Within HSE06, the (010) surface of NaNiO2 [Pmmn] (11.3 Å film) is found to have an electronic density of states near the Fermi level (within about 0.2 eV) of 0.207 states/eV per atom.

The (1 0 0) face of orthorhombic LiO₃ (lithium oxide) [Imm2] (8.2 Å thin film) was studied in r2SCAN+rVV10, where its electronic density of states near the Fermi level (within about 0.2 eV) equals 0.403 states/eV per atom.

The (101) surface of Nb2Cu [I4/mcm] (9.5 Å film) was studied in LDA, where its electronic density of states near the Fermi level (within about 0.2 eV) equals 1.168 states/eV per atom.

the orthorhombic V-Mo compound VMo₁₁ (0 0 1) surface [Immm] (6.6 Å thin film) was studied in r2SCAN, where its electronic density of states near the Fermi level (within about 0.2 eV) equals 0.889 states/eV per atom.

The (001) surface of Pd8AgZn2 [Immm] (11.9 Å film) was studied in r2SCAN, where its electronic density of states near the Fermi level (within about 0.2 eV) equals 0.866 states/eV per atom.

The (001) surface of SrMgAu [Pnma] (4.5 Å film) was studied in LDA, where its electronic density of states near the Fermi level (within about 0.2 eV) equals 0.574 states/eV per atom.

The (0 0 1) face of orthorhombic HfCoSi (hafnium cobalt silicide) [Pnma] (7.0 Å thin film) was studied in HSE06, where its electronic density of states near the Fermi level (within about 0.2 eV) equals 0.728 states/eV per atom.

the rhombohedral Rh (0001) surface [R3̄m] (19.6 Å thin film) was studied in HSE06, where its electronic density of states near the Fermi level (within about 0.2 eV) equals 0.993 states/eV per atom.

Within LDA, bcc Fe is found to have an electronic density of states near the Fermi level (within about 0.2 eV) of 0.989 states/eV per atom, a Fermi velocity averaged over the Fermi surface of 4.281 10⁵ m/s, a spin polarization around the Fermi energy of 35.66 %, a largest on-site spin moment of 2.013 μB, a MAE per atom (> 0 for easy axis) of 0.000 meV/atom and a volumetric magnetocrystalline anisotropy K_mc (positive for easy axis, negative for easy plane) of 0.000 MJ/m³. As measured, Fe (Im-3m) has an ordered moment of 2.2 μB (for Fe, neutron scattering) and a magnetic anisotropy constant of 0.048 MJ/m³ (298 K).

the tetragonal Sc-Ni-Ga compound Sc₃Ni₂Ga (1 1 0) surface [P4/mmm] (9.0 Å thin film) was studied in r2SCAN, where its electronic density of states near the Fermi level (within about 0.2 eV) equals 0.704 states/eV per atom.

Within r2SCAN, the tetragonal Ta-W-Cr compound Ta₃W₄Cr (1 1 0) surface [P4/mmm] (8.9 Å thin film) (remark: doubtful) is found to have an electronic density of states near the Fermi level (within about 0.2 eV) of 0.666 states/eV per atom.

Within HSE06, the tetragonal Pt-Ag compound Pt₃Ag₅ (1 1 0) surface [P4/mmm] (5.9 Å thin film) is found to have an electronic density of states near the Fermi level (within about 0.2 eV) of 0.472 states/eV per atom.

Within r2SCAN+SOC, tetragonal Y-Pt-Ag compound Y₂PtAg [P4/mmm] (remark: doubtful) is found to have an electronic density of states near the Fermi level (within about 0.2 eV) of 0.613 states/eV per atom.

Within vdW-DF-cx, the tetragonal Mg-Hf-Ni compound MgHf₂Ni₂ (1 0 0) surface [P4/mbm] (14.4 Å thin film) is found to have an electronic density of states near the Fermi level (within about 0.2 eV) of 0.784 states/eV per atom.

Within PBEsol, the tetragonal Sr-Au-Ag compound SrAu₂Ag₂ (1 0 0) surface [I4/mmm] (6.2 Å thin film) (remark: doubtful) is found to have an electronic density of states near the Fermi level (within about 0.2 eV) of 0.383 states/eV per atom.

Within HISS, the (11-20) surface of CaNiSi2 [P63/mmc] (3.8 Å film) is found to have an electronic density of states near the Fermi level (within about 0.2 eV) of 0.360 states/eV per atom.

Zr2ZnIn [Pmmm] was studied in HSE06, where its electronic density of states near the Fermi level (within about 0.2 eV) equals 0.524 states/eV per atom and its Fermi velocity averaged over the Fermi surface equals 5.250 10⁵ m/s.

Within MS-PBEl, the rhombohedral Nb₂CSb (112̄0) surface [R3̄m] (9.8 Å thin film) is found to have an electronic density of states near the Fermi level (within about 0.2 eV) of 0.669 states/eV per atom.

Within LDA, the cubic Hf-Mo-Pd compound Hf₂MoPd (1 1 0) surface [Fm3̄m] (11.5 Å thin film) is found to have an electronic density of states near the Fermi level (within about 0.2 eV) of 0.751 states/eV per atom.

Within r2SCAN+rVV10, the hexagonal Cr-Rh compound CrRh₅ (101̄0) surface [P6̄2m] (4.0 Å thin film) is found to have an electronic density of states near the Fermi level (within about 0.2 eV) of 1.423 states/eV per atom, a spin polarization around the Fermi energy of 18.77 % and a largest on-site spin moment of 2.848 μB.

The (1 0 0) face of tetragonal Cu₅Al₂Si (copper aluminum silicide) [I4/mmm] (9.4 Å thin film) was studied in r2SCAN+D4 (remark: doubtful), where its electronic density of states near the Fermi level (within about 0.2 eV) equals 0.371 states/eV per atom.

The (100) surface of La2Mn2O3Se2 [I4/mmm] (6.0 Å film) was studied in WC (remark: not the ground state), where its electronic density of states near the Fermi level (within about 0.2 eV) equals 0.253 states/eV per atom, its spin polarization around the Fermi energy equals -34.14 % and its largest on-site spin moment equals 4.297 μB.

Within optPBE-vdW, the (1 0 0) face of tetragonal ScPd₇Ge₂ (scandium palladium germanide) [I4/mmm] (8.0 Å thin film) is found to have an electronic density of states near the Fermi level (within about 0.2 eV) of 0.398 states/eV per atom.

The (0001) surface of Ir2CoAl4 [R-3m] (6.6 Å film) was studied in HSE06, where its electronic density of states near the Fermi level (within about 0.2 eV) equals 0.461 states/eV per atom.

A (001)-oriented film of Fe₅Ni₆Ge (iron nickel germanide) (slab thickness of about 10 Å, indexed in the ordered cell, Fe atoms nearest the surface replaced with Co) was studied in PBEsol, where its electronic density of states near the Fermi level (within about 0.2 eV) equals 1.027 states/eV per atom, its spin polarization around the Fermi energy equals -57.48 % and its largest on-site spin moment equals 2.590 μB.

Within WC, the (11-20) surface of Sc2TeSe [P-6m2] (5.8 Å film) is found to have an electronic density of states near the Fermi level (within about 0.2 eV) of 0.757 states/eV per atom.

Within r2SCAN, the orthorhombic La-Co-Al compound LaCoAl (1 0 0) surface [Pbcm] (11.1 Å thin film) is found to have an electronic density of states near the Fermi level (within about 0.2 eV) of 0.728 states/eV per atom.

the trigonal Hg-Bi compound HgBi₂ (101̄0) surface [P3̄m1] (15.6 Å thin film) was studied in v2-sregTM, where its electronic density of states near the Fermi level (within about 0.2 eV) equals 0.474 states/eV per atom.

Within r2SCAN, the (010) surface of ScHfAg [Pnma] (9.5 Å film) is found to have an electronic density of states near the Fermi level (within about 0.2 eV) of 1.005 states/eV per atom.

The (0001) face of trigonal In₂Se (indium selenide) [P3̄m1] (11.1 Å thin film) was studied in r2SCAN, where its electronic density of states near the Fermi level (within about 0.2 eV) equals 0.419 states/eV per atom.

the tetragonal LaPdGe₂Si (1 0 0) surface [I4mm] (4.4 Å thin film) was studied in PBEsol (remark: doubtful), where its electronic density of states near the Fermi level (within about 0.2 eV) equals 0.506 states/eV per atom.

the tetragonal Pt-Au compound Pt₅Au (1 1 0) surface [P4/mmm] (7.9 Å thin film) was studied in r2SCAN, where its electronic density of states near the Fermi level (within about 0.2 eV) equals 1.364 states/eV per atom.